First-principles data

Formula  Symmetry  Case  Method  Remark  Result  expt.
Na2AuSb  Cmcm  temperature: 600, bands: hse06, doping: 19  Boltzmann transport at a constant relaxation time (r2SCAN's bands fitted to HSE06's, with spin-orbit coupling)  -  Seebeck coefficient at 600 K and an electron concentration of 10¹⁹ cm⁻³ in the constant relaxation time approximation -294 uV/K; transport effective mass at an electron density of 10¹⁹ cm⁻³ and 600 K 0.24 mₑ; Nv*K* for 10¹⁹ electrons/cm³ at T = 600 K 2.9; maximum n-type power factor at 600 K (τ = 10 fs) 18.1 μW/(cm K²); maximum n-type power factor along the best axis at 600 K (τ = 10 fs) 41.9 μW/(cm K²); best-to-worst-axis S²σ ratio at 600 K, at the electron concentration that maximises the best-axis S²σ 9.5  -
nickel  -  -  revTPSS  -  net spin moment 0.65 μB per atom  saturation moment per atom 0.61 μB (fcc, 298 K)
BaSr2Sn3O9  C2  -  the Bethe-Salpeter equation (on r2SCAN's bands)  -  BSE binding energy of the lowest singlet exciton 0.244 eV  -
NaTa3O8  Ibam  -  Boltzmann equation in the hybrid HSE06  -  coherence fraction κC/κL at room temperature (HSE06, BTE) 23.39 %; anisotropy factor κ_lat(max)/κ_lat(min) at room temperature from the BTE with the HSE06 hybrid functional 1.48; lattice thermal conductivity along the least conductive direction at room temperature (BTE, HSE06) 2.69 W/(m K); HSE06 mean relative line width of the phonon modes at room temperature from the Peierls-Boltzmann equation 3.65 %; directionally averaged HSE06 κL at room temperature 3.21 W/(m K)  -
SbB3O6  C2  -  r2SCAN  -  maximum electromechanical coupling coefficient k_t² 12.2 %; largest d33 over all crystal orientations 15.2 pC/N; maximum longitudinal piezoelectric constant e33 0.91 C/m²; maximum e31,f 0.59 C/m²; g33,max 277.2 mV m/N; max. harvester FoM e31,f²/ε 3.0 GPa  -
MnAl2Si  P63/mmc  (0001) facet  r2SCAN  -  workfunction 3.70 eV  -
IrSbS  Pca21  -  r2SCAN+rVV10  -  V/N 18.5 A^3/atom  volume 18.23 Å³/atom (diffraction)
14H-SiC  P3m1  -  Boltzmann equation in r2SCAN  -  mean phonon Γ/ω (r2SCAN, 300 K) 0.1 %; κl,avg (300 K, phonon BTE, r2SCAN) 339.11 W/(m K)  SiC (6H, P63mc): thermal conductivity 4.9 W/(cm K) (300 K)
Zr2CuGe4  Cmcm  (010) facet  r2SCAN+rVV10  -  surface energy γ 1.58 J/m2  -
Cu3TaSe2S2  Cmm2  -  r2SCAN  -  bulk modulus 41 GPa  -
VFe6Ge  R-3m  (01-18) facet  r2SCAN  -  surface energy γ 2.22 J/m2  -
lithium zirconium nitride  P-3m1  -  Slack's formula on r2SCAN's elastic constants  -  lattice thermal conductivity estimated with the Slack equation at room temperature 80.0 W/(m K)  -
CuAlSiSe4  I-4  -  r2SCAN  -  V/N 23.2 A^3/atom  -
K3SiF7  P4/mbm  -  r2SCAN+rVV10  -  bulk modulus 40 GPa  -
CaGeSe2  Pm  (010) facet  r2SCAN+rVV10  -  surface energy γ 0.61 J/m2  -
SrFeSbO5  Pbam  -  r2SCAN  -  maximum on-site magnetic moment 3.82 Bohr magnetons; magnetic polarization J 0.00 T; ferromagnetic stabilization energy relative to the lowest competing magnetic order -8 meV per magnetic atom  -
aluminum monosulfide  R3m  -  r2SCAN+rVV10  -  theoretical density 2.25 g/cc; energy relative to competing phases 40 meV per atom; cohesive energy of the solid 4.42 eV/atom  -
thorium digermanide  Cmmm  -  r2SCAN  -  net spin moment 0.00 μB per atom  -
CaPb2O3  Pnma  -  HSE06+D3  -  V/N 18.2 A^3/atom  -
Ti3GeO8  Cmmm  -  HSE06, on the structure from r2SCAN, of the electrons alone, at long wavelengths  -  HSE06 birefringence 0.195; HSE06 refractive index 2.346  -
DyAuIn2  Cmcm  -  r2SCAN  4f moments left out  net spin moment 0.00 μB per atom  -
InAs4Te7  P-3m1  -  Meep, on r2SCAN+rVV10  -  ER of the wire-grid polarizer (WGP) at 248 nm 10.5 dB; TM transmittance of the wire-grid polarizer at 248 nm 39 %  -
Ti3Cu2  I4/mmm  -  r2SCAN  -  ΔHf -0.09 eV/atom  -
Sc2BiTe  R-3m  -  the Boltzmann equation for a metal (r2SCAN, scaled by Ziman's formula, with PBEsol's spin-orbit correction)  -  electrical resistivity due to phonon scattering at 77 K in the Ziman approximation, using r2SCAN with any correction for spin-orbit interaction 5.37 μΩ-cm  -